Q: What does PBEsol0 give for MgSc2Se4 (magnesium scandium selenide) in I-4?
A: The calculated band gap is 3.65 eV.
In experiments on MgSc2Se4 (Fd-3m), the band gap is 2.3 eV (powder, optical absorption).

Q: What does r²SCAN give for CuSn2Sb3 in Cc (at 1 GPa)?
A: The near-Fermi-level density of states (DOS, window half-width ≈ 0.4 eV) is 0.116 states/eV per atom.

Task: estimate the HSE03 result for V2MoO6 in P-31m.
Answer: near-Fermi-level density of states (DOS, window half-width ≈ 0.2 eV) 0.068 states/eV per atom, spin polarisation near the Fermi level 100 % and highest spin magnetic moment among all atomic sites 1.562 μ_B

Task: estimate the BEEF-vdW result for Ba6NiAu in P-31c.
Answer: near-Fermi-level density of states (DOS, window half-width ≈ 0.4 eV) 0.989 states/eV per atom

Task: estimate the HSE result for WCo4Rh4 in Cm (biaxial ε∥ = +2%, (100) plane) (remark: doubtful: the run may have ended in a false, metastable or unconverged electronic or spin state).
Answer: net magnetization 1.04 Bohr magnetons per atom

Q: What does GGA-PBEsol give for CsCrAs2S7 in C2 (remark: not the ground state)?
A: The electron effective mass m* is 0.35 m0.

Q: What does GGA-PBEsol give for CuBSSe in Cc (biaxial ε∥ = +1.6%, (100) plane)?
A: The cell volume per atom is 15.5 Å^3/atom.

Q: What does r²SCAN give for Sc3S in Cmcm (-1.5% uniaxial strain along [010])?
A: The unit-cell edge length a is 3.534 Å, the lattice parameter b is 10.79 Å, the lattice constant c is 8.351 Å, the density is 3.481 g cm⁻³, the mean distance to the closest neighbouring atom is 2.676 Å and the shortest Sc–X distance (X in the first shell) is 2.674 Å.

Q: What does MGGAC give for BaZrS4 in C2/c (at the lattice parameters of BaTiS4)?
A: The calculated lowest direct band-gap energy E_dir is 2.451 eV.

Task: estimate the HSE result for Co3Pt2Cu2 in C2/m.
Answer: calculated band gap 0.00 eV

Task: estimate the evGW0@r2SCAN result for AgLi2InF6 in R3 (at the lattice parameters of NaLi2InF6).
Answer: calculated lowest direct band-gap energy E_dir 6.001 eV

Task: estimate the HSE result for Li2AgF3 in P-3m1 (at p = 6 GPa).
Answer: cell volume per atom 9.5 Å^3/atom

Q: What does r²SCAN give for HfZnBi in I4/mmm (+3% shear deformation between [110] and [001])?
A: The near-Fermi-level density of states (DOS, window half-width ≈ 0.2 eV) is 0.433 states/eV per atom, the strain energy per atom is 2.456 meV/atom and the shear component of the stress tensor is 1.182 GPa.

Q: What does GGA-PBEsol give for Ti3Ru2Ir in I4/mmm (+2.4% biaxial strain in the (001) plane, other dimensions held)?
A: The near-Fermi-level density of states (DOS, window half-width ≈ 0.4 eV) is 0.948 states/eV per atom, the strain energy per atom is 24.23 meV/atom and the half-trace of the in-plane stress tensor (compression negative) is 11.33 GPa.

Q: What does BLYP give for LaPdAl5 in P4/mmm?
A: The cell volume per atom is 21.4 Å^3/atom.

Q: What does rev-vdW-DF2 give for ZrSnSSe3 in Cm (biaxial ε∥ = +0.8%, (100) plane)?
A: The near-Fermi-level density of states (DOS, window half-width ≈ 0.2 eV) is 0.285 states/eV per atom, the strain energy per atom is 1.063 meV/atom and the half-trace of the in-plane stress tensor (compression negative) is 0.754 GPa.

Q: What does GGA-PBEsol give for MgCd3SeTe3 in P3m1?
A: The Debye temperature (elastic) is 165.0 K.

Task: estimate the MACE-MPA-0 (machine-learned potential) result for Hg2Be3Se3Te2 in Cm (remark: without LO-TO splitting).
Answer: ω_max(Γ) 501 cm-1

Task: estimate the DD-PBE0 result for POCl3 in Pmn21.
Answer: calculated lowest direct band-gap energy E_dir 9.273 eV

Q: What does r²SCAN give for Gd2CN2O2 in P-3m1?
A: The cell volume per atom is 14.5 Å^3/atom.

Q: What does DFT-LDA give for Li2Ga2Se3Te in C2?
A: The harmonic mean of the directional hole effective masses is 0.393 m0.

Task: estimate the r²SCAN result for Ga5P2AsSb2 in R3m.
Answer: cell volume per atom 24.1 Å^3/atom

Q: What does r²SCAN give for Ba2RhPdSn4 in Amm2 (at p = 1.5 GPa)?
A: The unit-cell edge length a is 7.702 Å, the lattice parameter b is 4.390 Å, the lattice constant c is 12.59 Å, the density is 7.480 g cm⁻³, the mean distance to the closest neighbouring atom is 2.905 Å and the shortest Sn–X distance (X in the first shell) is 2.731 Å.

Q: What does MACE-MPA-0 (machine-learned potential) give for Cu10AlSn in P-62m (remark: without LO-TO splitting)?
A: The ω_max(Γ) is 272 cm-1.

Q: What does r²SCAN give for Ba4NiNbO8 in Cmmm?
A: The ΔHf is -2.79 eV atom⁻¹.

Q: What does r²SCAN give for PbZn2O3 in Immm (on the lattice of BaZn2O3)?
A: The bulk elastic modulus is 110 GPa.

Q: What does GGA-PBEsol give for Ba2PtCu in P21/m?
A: The softest optical mode frequency at q = 0 (negative if unstable) is 37.89 cm-1.

Task: estimate the MS2 result for Hf6CuGa2 in P-62m.
Answer: near-Fermi-level density of states (DOS, window half-width ≈ 0.2 eV) 0.926 states/eV per atom

Q: What does MACE-MPA-0 (machine-learned potential) give for Cr2Ga in I4/mcm?
A: The cell volume per atom is 13.4 Å^3/atom.

Q: What does GFN1-xTB (tight binding) give for Si (silicon) in C2/m?
A: The cell volume per atom is 23.6 Å^3/atom.
In the lab, Si (Fd-3m) shows a volume of 20.02 Å³/atom (diffraction).

Q: What does HSE06+D3(BJ) give for C4H5N3Te in P-1?
A: The ΔHf is 0.08 eV atom⁻¹.

Q: What does mBEEF give for Cr4HfSe8 in P-3m1 (remark: doubtful: it includes the strain energy of another functional's geometry)?
A: The ΔHf is -0.78 eV atom⁻¹.